Calculated properties

With PBEsol, we obtain for LaScO2S in Cmcm a cell volume per atom of 16.7 Å^3/atom.
With PBEsol, we obtain for Co3NiCu2 in Pm, No. 6 a cell volume per atom of 10.7 Å^3/atom.
Calculations on Rb2Li2Zn2TeS3 in C2 with PBEsol (remark: doubtful: it relaxed to a cell whose proportions differ from the given one's by over 8%) yield a cell volume per atom of 23.1 Å^3/atom.
Calculations on Ta2NbAl2 in P4/mbm, No. 127 with PET-MAD-S 1.6 (machine-learned potential) yield a cell volume per atom of 16.9 Å^3/atom.
With PET-OMat-S (machine-learned potential), we obtain for PdPtBi2 in P-3m1, No. 164 a cell volume per atom of 23.4 Å^3/atom.
Calculations on Al4C3 in C2/m with r2SCAN yield a cell volume per atom of 11.4 Å^3/atom. Experiment gives Al4C3 (R3m) a volume of 11.39 Å³/atom (diffraction).
Calculations on LaYS3 in P21/m, No. 11 with r2SCAN yield a cell volume per atom of 25.3 Å^3/atom.
Calculations on Ag2AlF5 in Immm, No. 71 with HSE06 yield a cell volume per atom of 13.7 Å^3/atom.
With SevenNet-0 (machine-learned potential), we obtain for TiO2-II in Pbcn, No. 60 a cell volume per atom of 10.5 Å^3/atom. As measured, TiO2 (P42/mnm) has a volume of 10.41 Å³/atom (diffraction).
Calculations on CsPdBr3 in C2/c, No. 15 with r2SCAN yield a cell volume per atom of 35.4 Å^3/atom.
Calculations on SrPb3 in Pm-3m, No. 221 with PET-OMAD-S (machine-learned potential) yield a cell volume per atom of 30.2 Å^3/atom. Experiment gives SrPb3 (P4/mmm) a volume of 30.84 Å³/atom (diffraction).
Calculations on HfTi3Pt6Ni6 in Fmm2, No. 42 with MACE-MPA-0 (machine-learned potential) yield a cell volume per atom of 13.9 Å^3/atom.
With PBEsol, we obtain for Ba3Mg4La in P4/mmm a cell volume per atom of 36.5 Å^3/atom.
With MACE-MPA-0 (machine-learned potential), we obtain for Ta3Nb3Pt2 in R32, No. 155 a cell volume per atom of 17.3 Å^3/atom.
With PBEsol, we obtain for SrMg5Se5S in Cm, No. 8 a cell volume per atom of 21.3 Å^3/atom.
With PBEsol, we obtain for Hf3TiTa4Si4 in Amm2, No. 38 a cell volume per atom of 17.1 Å^3/atom.
With PBEsol, we obtain for Be2Zn2TeS3 in Cm, No. 8 a cell volume per atom of 18.7 Å^3/atom.
Calculations on CaSnHgO2Cl2 in Cm, No. 8 with MACE-MPA-0 (machine-learned potential) yield a cell volume per atom of 21.0 Å^3/atom.
Calculations on Zn2PBr in I-42d, No. 122 with HSE06 yield a cell volume per atom of 24.0 Å^3/atom.
With PET-MAD-S 1.6 (machine-learned potential), we obtain for BaIr2B2 in I4/mmm, No. 139 a cell volume per atom of 17.8 Å^3/atom.
With PBEsol, we obtain for Y4Ni8AlGaGe6 in I-42m, No. 121 a cell volume per atom of 15.5 Å^3/atom.
Calculations on Hg2ZnTe3 in I-4m2 with PBEsol yield a cell volume per atom of 32.2 Å^3/atom.
Calculations on Sr2TeBr2 in P-3m1, No. 164 with PET-MAD-S 1.6 (machine-learned potential) yield a cell volume per atom of 36.7 Å^3/atom.
With MACE-MPA-0 (machine-learned potential), we obtain for VNi2Al3 in P4/mmm a cell volume per atom of 12.7 Å^3/atom.